{"compound": "cubic MgBa₂SO₆", "space_group": "Fm-3m", "system": "on the lattice of Sr2MgSO6", "method": "mBJ", "calculated min. direct gap [eV]": 3.925}
{"compound": "cubic Ag₄HF₃", "space_group": "Pm-3m", "method": "evGW0@PBEsol", "calculated min. direct gap [eV]": 1.363}
{"compound": "CSe2", "space_group": "P42/mnm", "method": "HSE06+D3", "calculated min. direct gap [eV]": 3.259}
{"compound": "tetragonal InLuH₄F₂", "space_group": "I4/mmm", "method": "HSE06 hybrid DFT", "calculated min. direct gap [eV]": 4.317}
{"compound": "γ-glycine (C2H5NO2)", "space_group": "P31", "system": "at 2 GPa", "method": "r2SCAN+D4", "calculated min. direct gap [eV]": 5.598, "measured": "C2H5NO2 (P31) at ambient pressure: optical gap 4.86 eV (UV-vis transmission)"}
{"compound": "rhombohedral Hf₂InCuO₆", "space_group": "R3", "method": "sX-LDA", "calculated min. direct gap [eV]": 3.708}
{"compound": "hexagonal BiLiBa", "space_group": "P6₃/mmc", "system": "+3.6% shear strain between [0001] and [1-100]", "method": "HSE06 hybrid DFT", "calculated min. direct gap [eV]": 1.125, "hole effective mass (harmonic mean over directions) [m_0]": 0.180, "strain energy [meV per atom]": 2.714, "shear stress σs [GPa]": 0.886}
{"compound": "triclinic C₁₄H₁₈Br₂I₂N₂", "space_group": "P-1", "method": "PBE0+SOC", "calculated min. direct gap [eV]": 4.072}
{"compound": "wurtzite cadmium telluride", "space_group": "P6₃mc", "system": "+1.5% shear strain between [0001] and [11-20]", "method": "DFT-LDA", "calculated min. direct gap [eV]": 0.419, "measured": "CdTe (P63mc): band gap 1.47 eV (film, UV-Vis absorption)"}
{"compound": "monoclinic In₂MgSe₂Te₂", "space_group": "C2", "method": "evGW0@r2SCAN", "calculated min. direct gap [eV]": 2.323}
{"compound": "trigonal KGeBiI₆", "space_group": "P312", "method": "B1WC", "calculated min. direct gap [eV]": 3.207}
{"compound": "monoclinic C₁₃H₆Cl₂N₃O₂", "space_group": "P2₁/c", "system": "-4.5% biaxial strain in the (001) plane", "method": "r2SCAN+rVV10", "calculated min. direct gap [eV]": 0.878}
{"compound": "Cd4HgS4Te", "space_group": "Cm", "system": "+1.6% biaxial strain in the (001) plane, other dimensions held", "method": "HSE06 hybrid DFT", "calculated min. direct gap [eV]": 0.987, "mean in-plane normal stress in the tension-positive convention [GPa]": 1.802}
{"compound": "orthorhombic ordered Hf₀.₂₅Ti₁.₇₅N₂O", "space_group": "Imm2", "method": "DD-PBE0", "calculated min. direct gap [eV]": 1.635}
{"compound": "tetragonal VNbO₅", "space_group": "P4/nmm", "system": "on the lattice of NbPO5", "method": "HSE06 hybrid DFT", "calculated min. direct gap [eV]": 3.209}
{"compound": "CaHfSiO5", "space_group": "C2/c", "method": "r2SCAN meta-GGA", "calculated min. direct gap [eV]": 5.669}